At the PBEsol level, a (11-20)-oriented AlO₃Y surface (P3m1, no. 156) (9.9 Å thin film) shows a calculated band gap of 3.35 eV.

According to PBE+D3(BJ), an atomically thin sheet of platinum disulphide (P-3m1, no. 164) (3 monolayers) has an ionization potential of 5.40 eV.

At the PBE level, the (010) surface of Co3NiCu (Imm2) (7.1 Å film) shows a net magnetic moment of 1.17 μB per atom.

At the r2SCAN level, Ag₂AlInO₁₆W₄ (P2, no. 3) shows a volume of 12.1 Å³ per atom.

According to LDA, P substituting for S in a sheet of Al4Te2SeS (1 in 4) has a calculated widest gap near the Fermi level of 1.276 eV and a calculated gap between filled and empty levels of 0.000 eV.

At the PBEsol level, a (11-20)-oriented Mg₂O₃Zn surface (P-3m1, no. 164) (4.5 Å thin film) shows an electron affinity of 3.83 eV.

Experiment gives BaMnO3 (P63/mmc) a volume of 13.54 Å³/atom (diffraction). At the PBE level, 2H-BaMnO3 (P63/mmc) (remark: not the ground state) shows a volume of 14.1 Å³ per atom.

According to RPBE, C₂La₂Li₆SSe (Cm, no. 8) (remark: doubtful: it includes the strain energy of another functional's geometry) has a formation energy of -0.56 eV per atom.

According to PBEsol, a (001)-oriented Al₂Cu₃ surface (C2/m, no. 12) (8.5 Å thin film) has a mean distance to the nearest neighbour of 2.462 Å, a distance between the film's outermost nuclei of 7.101 Å and a shortest distance between two atoms of 2.433 Å.

According to PBE+D3(BJ), a sheet of SnPtSe4 (C2/m) (2 layers) has a mean distance to the nearest neighbour of 2.560 Å, a height between the outermost atoms of 8.539 Å and a mean spacing of the layers of 5.501 Å.

According to optB86b-vdW, the neutral point defect Hᵢ in TiNi3-type Pd₃Th (P6₃/mmc, no. 194) (32-atom supercell, Pd-rich conditions) (remark: doubtful: it includes the strain energy of another functional's geometry) has a formation energy of 0.27 eV.

According to r2SCAN, a (0001) thin film of Fe₃Sn (thickness of about 8 Å, with substitution of the outermost Sn by Ge) has a work function of 4.61 eV.